Computed values

[HSE06] ordered Ga0.8Al0.2N (#119): computed smallest direct gap = 3.38 eV, computed band gap including spin-orbit coupling = 3.37 eV; vs measured: Ga0.8Al0.2N (alloy, P63mc): optical gap = 3.88 eV (film, n-type, on sapphire, from transmission cut-off near 320 nm, nominal composition, optical transmission), band gap = 3.81 eV (film, photoluminescence peak)
[r2SCAN+rVV10] 1T'-MoTe2, Vac_{Te} (q = 0), Te-rich: defect formation enthalpy ΔHf = 1.95 eV
[r2SCAN] ordered Mg0.75Zn0.25CoSn0.25Ge0.75 (#129): maximum on-site magnetic moment = 0.75 μ_B, magnetic polarization J = 0.00 T, spin polarization ratio at the Fermi energy (absolute value) = 0.00 %, E(lowest non-FM order) − E(FM) = -9 meV per magnetic atom
[band alignment in G0W0 (on r2SCAN's bands)] potassium iodide KI (#221), (1 1 0) face (remark: about 0.4 eV more on a face of like energy): G₀W₀ ionization energy (IE) of the lowest-energy facet = 6.98 eV, G0W0 electron affinity of the most stable surface = 1.24 eV; vs measured: KI (Fm-3m): ionisation energy = 7.19 eV (photoelectric threshold), electron affinity = 1.2 eV